When RbCa2Cl5 (space group Immm) is calculated with DD-r2SCANH+SOC, the calculated band gap is 8.07 eV.
In experiments on Ru (P63/mmc), the volume is 13.55 Å³/atom (diffraction). When hcp Ru (space group P63/mmc) is calculated with LDA, the volume is 13.1 Å³/atom.
When In3AlAs3Sb (space group Pmm2, No. 25) (at 1 GPa) is calculated with r2SCAN, the lowest optical phonon at the zone centre (negative if imaginary) is 40.58 cm⁻¹.
We ran r2SCAN+D3(BJ) on InSiS3 (space group P-31m, No. 162) and found that its calculated smallest direct gap is 2.393 eV.
We ran vdW-DF3-opt1 on LaCaCu2Ga2 intermetallic (space group P-3m1, No. 164) and found that its formation energy is -0.42 eV/atom.
We ran PBEsol on CaZn2GaAl (space group I-4m2) and found that its density of states within about 0.2 eV of the Fermi level is 0.342 states/eV per atom, its Drude plasma energy (mean over directions) is 6.359 eV, its Drude plasma energy (in the basal plane) is 6.671 eV, its Drude plasma energy (along c) is 5.682 eV, its resistivity times mean free path, ρλ (mean over directions) is 11.30 10⁻¹⁶ Ω m² and its resistivity times mean free path, ρλ (in the basal plane) is 10.68 10⁻¹⁶ Ω m².
When Na3Li3H4At2 (space group C222) is calculated with r2SCAN, the mean electron effective mass is 0.48 m_e.
When W3Mo3SnGe (tungsten molybdenum tin germanide) (space group R3, No. 146) is calculated with mBEEF (remark: doubtful: it includes the strain energy of another functional's geometry), the formation energy is 0.10 eV/atom.
We ran BEEF-vdW on Al4TiSnO10 (aluminum titanium tin oxide) (space group Amm2, No. 38) and found that its mean electron effective mass is 4.70 m_e.
When CaPdNiP2 (calcium palladium nickel phosphide) (space group I-4m2, No. 119) (uniaxial strain ∥ [001]: +3.6%) is calculated with PBEsol, the lowest optical phonon at the zone centre (negative if imaginary) is 88.51 cm⁻¹.
When AlB5Sb5As (space group Pm, No. 6) is calculated with PBEsol, the lowest optical phonon at the zone centre (negative if imaginary) is 70.97 cm⁻¹.
We ran MACE-MPA-0 (machine-learned potential) on ScSbO4 (space group P21/c) and found that its formation energy is -2.50 eV/atom.
We ran r2SCAN+rVV10 on Zr4NiCu (space group Cmmm) and found that its formation energy is -0.18 eV/atom.
When GeSiC2 (space group P-4m2) (at 2.5 GPa) is calculated with r2SCAN0, the calculated band gap is 3.24 eV.
We ran r2SCAN on Li2AuH5 (lithium gold hydride) (space group I4mm, No. 107) and found that its formation energy is -0.15 eV/atom.
We ran DD-PBE0 on Sr2GeS4 (space group P21/m, No. 11) and found that its calculated band gap is 4.00 eV.
When ZrVB4 (space group P6/mmm) (1 + 1 superlattice) is calculated with rMS-RPBEl, the density of states within about 0.4 eV of the Fermi level is 0.323 states/eV per atom.
When Li3VS2Se2 (space group Cmm2) is calculated with r2SCAN+D3(BJ)-ATM, the formation energy is -1.19 eV/atom.
We ran r2SCAN+D3(BJ)-ATM+SOC on YZnSi (yttrium zinc silicide) (space group I41md, No. 109) and found that its volume is 19.4 Å³/atom.
When Ba2Pd2Ag intermetallic (space group C2/m, No. 12) is calculated with PBEsol, the density of states within about 0.4 eV of the Fermi level is 0.491 states/eV per atom and the highest zone-centre vibration of the computed cell is 149.2 cm⁻¹.
We ran optB88-vdW on CdGa2SiO6 (space group R3, No. 146) and found that its formation energy is -2.06 eV/atom.
We ran r2SCAN on ScAg3As2O8 (space group C2/m, No. 12) (remark: without LO-TO splitting) and found that its highest zone-center phonon frequency is 855 cm-1.
We ran HSE06 on SrYScTe4 (strontium yttrium scandium telluride) (space group P2/m, No. 10) ((001) in-plane biaxial strain of +1.6%) (remark: without LO-TO splitting) and found that its highest zone-center phonon frequency is 223 cm-1.
When Cd2InGa3O8 (space group R-3m) is calculated with HSE06, the calculated band gap is 3.02 eV.